First-principles data

We ran rSCAN on cubic LaYAl2O6 (space group Fm-3m) and found that its calculated bandgap energy is 3.6 eV. When orthorhombic WTiSiGe (space group Pmm2) is calculated with DFT (r2SCAN), the density of electronic states g(E) within roughly 0.2 eV on either side of the Fermi level is 0.383 states/eV per atom. We ran DFT (PBE) on trigonal S (sulfur) (space group P3121) (remark: without LO-TO splitting) and found that its highest phonon wavenumber at q = 0 (without LO–TO splitting) is 486 1/cm. As measured, S (orthorhombic S8, Fddd) has a highest zone-centre phonon of 470 cm⁻¹ (powder, Raman). We ran DFT (PBE) on orthorhombic HfCrNbN3 (space group Imm2) (pressure: 16 GPa) and found that its density of electronic states g(E) within roughly 0.2 eV on either side of the Fermi level is 0.393 states/eV per atom, its spin polarization near the Fermi level is 10.20 % and its maximum local spin moment is 2.562 μB. We ran DFT (r2SCAN) on Zn4GeSiO8 (space group I-4) and found that its formation energy is -2.0 eV/atom. We ran PBE+U on Ni2TiVO6 (space group R3) and found that its mean atomic volume is 10 Å3/atom. We ran DFT (PBEsol) on ScInO3 (space group R3c) (+1% biaxial strain in the (0001) plane) and found that its mean atomic volume is 12 Å3/atom. We ran rev-vdW-DF2 on orthorhombic ordered PbS0.25Se0.5Te0.25 (space group Pmm2) ((001)-plane biaxial strain: -3%) and found that its distance from lead to the furthest atom in its first coordination sphere is 3.642 Å and its (001) out-of-plane strain is 2.431 %. When orthorhombic ZrGeO4 (zirconium germanate) (space group Pmmn) is calculated with DFT (r2SCAN), the density is 5.902 g/cm3, the mean nearest-neighbor separation is 1.938 Å, the unit cell dimension a is 3.329 Å, the b is 3.531 Å, the unit-cell parameter c is 10.91 Å and the mean distance between the germanium site and the 4 closest atoms is 1.899 Å. When NiIr2 (space group Immm) is calculated with DFT-LDA, the mean atomic volume is 13 Å3/atom. We ran DFT (PBEsol) on ilmenite lithium niobate (pressure: 4 GPa) (remark: without LO-TO splitting) and found that its highest phonon wavenumber at q = 0 (without LO–TO splitting) is 784 1/cm. As measured, LiNbO3 (R-3) at ambient pressure has a highest zone-centre phonon of 738 cm⁻¹ (powder, Raman scattering). When hcp copper ((10-10)-plane biaxial strain: +1.5%) is calculated with DFT-LDA, the density of electronic states g(E) within roughly 0.2 eV on either side of the Fermi level is 0.307 states/eV per atom, the average band velocity magnitude at E_F is 10.13 10⁵ m/s, the strain energy E_s is 4.660 meV atom⁻¹ and the mean in-plane normal stress in the tension-positive convention is 4.127 GPa. We ran DFT (PBE) on tetragonal Fe4Nb4Si7 (space group I4/mmm) and found that its formation energy is -0.6 eV/atom. We ran DFT (PBE) on monoclinic ordered NiCd0.5Zn0.5O2 (space group Cm) (remark: not the ground state) and found that its density is 5.906 g/cm3, its mean nearest-neighbor separation is 1.994 Å, its unit cell dimension a is 11.28 Å, its b is 3.300 Å, its unit-cell parameter c is 6.550 Å and its conventional unit cell angle β is 124.1 degrees. We ran DFT (PBEsol) on RuFe3Si4 (space group R3) (+1% biaxial strain in the (0001) plane) (remark: without LO-TO splitting) and found that its highest phonon wavenumber at q = 0 (without LO–TO splitting) is 475 1/cm. We ran SevenNet-l3i5 (machine-learned potential) on trigonal GaAl5N6 (space group P31m) ((11-20)-plane biaxial strain: -1%) and found that its strain energy E_s is 2.578 meV atom⁻¹ and its mean in-plane normal stress in the tension-positive convention is -3.852 GPa. When tetragonal Co4Hf4Si7 (space group I4/mmm) (-1% [001] uniaxial strain) is calculated with DFT (PBEsol), the mean lateral strain ε_lat is 0.186 %. We ran PBE0@PBE on trigonal Ga6P5As (space group P3m1) and found that its calculated bandgap energy is 2.5 eV. When tetragonal Cu2HfVO4 (space group P4/mmm) is calculated with DFT (PBEsol), the formation energy is -1.6 eV/atom. We ran BLYP on WMo (space group P21/m) and found that its density of electronic states g(E) within roughly 0.2 eV on either side of the Fermi level is 0.571 states/eV per atom and its average band velocity magnitude at E_F is 6.971 10⁵ m/s. When orthorhombic ordered Sn0.25Ge0.5Si0.25O2 (space group Cmmm) (-1.5% [100] uniaxial strain, lateral dimensions fixed) is calculated with rigid-ion Morse (force field), the strain energy E_s is 3.572 meV atom⁻¹ and the uniaxial tensile stress (negative in compression) is -8.016 GPa. We ran optB86b-vdW on klockmannite copper(II) selenide and found that its density of electronic states g(E) within roughly 0.4 eV on either side of the Fermi level is 0.336 states/eV per atom. We ran PBE+D3 on orthorhombic Sr2ZnBi2 (space group Ibam) (+2.4% [001] uniaxial strain) and found that its mean atomic volume is 34 Å3/atom. When hexagonal ordered Ba1.5Sr0.5H3NSe6 (space group P-6) (pressure: 2 GPa) is calculated with DFT (r2SCAN), the mean atomic volume is 22 Å3/atom.